Fe [Fm-3m]
functional: DFT-PBEsol
atomic volume: 10 A^3/atom
measured: Fe (Im-3m): volume 11.77 Å³/atom (300 K, diffraction)